{"formula": "TaC", "sg": "P6̄2m, No. 189", "xc": "PBE", "electronic density of states near the Fermi level (within about 0.2 eV) [states/eV per atom]": 0.585}
{"formula": "MgAl3B8", "sg": "Pmmm", "xc": "LDA", "remark": "doubtful", "electronic density of states near the Fermi level (within about 0.4 eV) [states/eV per atom]": 0.104}
{"formula": "GeO2", "sg": "P43212", "xc": "PBE", "V/N [Å³ per atom]": 15.8, "experiment": "GeO2 (P42/mnm): volume 9.23 Å³/atom (diffraction)"}
{"formula": "Pd₂Si", "sg": "Fm3̄m, No. 225", "case": "biaxially strained by +1.5% in the (001) plane, cell otherwise fixed", "xc": "BLYP", "calculated electronic band gap [eV]": 0.00, "experiment": "unstrained Pd2Si (P-62m): band gap 0 eV (a metal, no gap)"}
{"formula": "Ti₃V₂Ge₃", "sg": "P6₃/mcm, No. 193", "case": "ε_[0001] = +0.8%, uniaxial", "xc": "r²SCAN", "electronic density of states near the Fermi level (within about 0.4 eV) [states/eV per atom]": 0.678, "energy relative to the unstrained structure [meV per atom]": 0.944, "uniaxial stress (+ tensile, − compressive) [GPa]": 2.663}
{"formula": "In₃GaAs₃Bi", "sg": "Amm2, No. 38", "xc": "PBEsol", "remark": "without LO-TO splitting", "ω_max(Γ) [1/cm]": 209}
{"formula": "Li₂MnV₃O₈", "sg": "R3m, No. 160", "case": "ε_[0001] = -1%, uniaxial", "xc": "PBE", "strain averaged over the two transverse directions [%]": 0.228}
{"formula": "HfTa2C3", "sg": "I4/mmm", "xc": "r²SCAN", "electronic density of states near the Fermi level (within about 0.2 eV) [states/eV per atom]": 0.271}
{"formula": "LiGaVS4", "sg": "Imma", "case": "+3% biaxial strain in the (100) plane", "xc": "SevenNet-l3i5 (machine-learned potential)", "energy relative to the unstrained structure [meV per atom]": 10.78, "average in-plane stress (σxx + σyy)/2 (tensile > 0) [GPa]": 3.005}
{"formula": "FePtB", "sg": "Fmmm", "xc": "LDA", "remark": "doubtful: it includes the strain energy of another functional's geometry", "formation energy per atom [eV per atom]": -0.03}
{"formula": "In₂AlN₃", "sg": "Immm, No. 71", "case": "cell parameters taken from Sc₂AlN₃", "xc": "optB88-vdW", "calculated electronic band gap [eV]": 1.46}
{"formula": "NbSe₂", "case": "atomically thin sheet, cell parameters taken from MoSe₂", "xc": "SevenNet-l3i5 (machine-learned potential)", "minimum optical phonon frequency ω_min at the Γ point (imaginary modes negative) [1/cm]": 124.8}
{"formula": "AlB₄N₄P", "sg": "R3m, No. 160", "xc": "LDA", "remark": "doubtful: it includes the strain energy of another functional's geometry", "formation energy per atom [eV per atom]": -1.14}
{"formula": "BaAs₂", "sg": "P6/mmm, No. 191", "case": "cell parameters taken from BaSi₂", "xc": "r²SCAN", "electronic density of states near the Fermi level (within about 0.2 eV) [states/eV per atom]": 0.320}
{"formula": "SnSiO₄", "sg": "Cmmm, No. 65", "case": "+1.6% biaxial strain parallel to (001)", "xc": "rigid-ion Morse (force field)", "minimum optical phonon frequency ω_min at the Γ point (imaginary modes negative) [1/cm]": -205.4}
{"formula": "Cs₂SnCl₆", "sg": "Fm3̄m, No. 225", "case": "at p = 1 GPa", "xc": "PBEsol", "minimum optical phonon frequency ω_min at the Γ point (imaginary modes negative) [1/cm]": 53.70}